{"compound": "MgBiO3", "space_group": "R-3", "system": "under biaxial strain of +2% in the (10-10) plane, other dimensions fixed", "method": "DFT (r2SCAN)", "calculated direct band gap [eV]": 1.229}
{"compound": "SnGe2Si5", "space_group": "P-42m", "system": "uniaxial strain ∥ [001]: -1%", "method": "hybrid DFT (HSE06)", "calculated direct band gap [eV]": 0.632}
{"compound": "MgZnSeTe", "space_group": "R3m", "system": "under biaxial strain of +1.6% in the (0001) plane, other dimensions fixed", "method": "DSH", "calculated direct band gap [eV]": 2.777}
{"compound": "Mg2Cd3Se2Te3", "space_group": "Imm2", "system": "pressurized to 8 GPa", "method": "DFT-PBEsol", "calculated direct band gap [eV]": 1.381}
{"compound": "GaAl2N3", "space_group": "Immm", "system": "at 4 GPa", "experiment": "GaAl2N3 (alloy, P63mc): band gap = 4.87 eV (film, optical transmittance and reflectance)", "method": "DSH", "calculated direct band gap [eV]": 5.013}
{"compound": "KBiHf2O6", "space_group": "P4mm", "method": "hybrid DFT (HSE06)", "calculated direct band gap [eV]": 4.578}
{"compound": "Ga4NP2As", "space_group": "Cm", "system": "+1.2% biaxial strain in the (001) plane", "method": "hybrid DFT (HSE06)", "calculated direct band gap [eV]": 0.483}
{"compound": "Cu4Zn2Sn2Se7S", "space_group": "P1", "system": "pressurized to 1.5 GPa", "method": "hybrid DFT (HSE06)", "calculated direct band gap [eV]": 0.813}
{"compound": "KIF2", "space_group": "P63/mmc", "method": "DD-r2SCANH+SOC", "calculated direct band gap [eV]": 5.046}
{"compound": "silicon", "space_group": "C2/m", "system": "under biaxial strain of +4.5% in the (001) plane, other dimensions fixed", "experiment": "unstrained Si (diamond, Fd-3m): smallest direct gap = 3.4 eV (approximate)", "method": "MGGAC", "calculated direct band gap [eV]": 0.873}
{"compound": "GeSi2C3", "space_group": "P3m1", "method": "DFT (LDA)", "calculated direct band gap [eV]": 3.013}
{"compound": "Sc2YGaN4", "space_group": "C2/m", "method": "HISS", "calculated direct band gap [eV]": 2.728, "harmonic average of the effective mass of holes over crystal directions [m_0]": 0.488, "Voigt–Reuss–Hill shear modulus [GPa]": 125.9, "Hill-averaged Young's modulus [GPa]": 314.7, "isotropic Poisson ratio (VRH)": 0.250, "longitudinal sound speed in the polycrystalline material [km s⁻¹]": 8.328}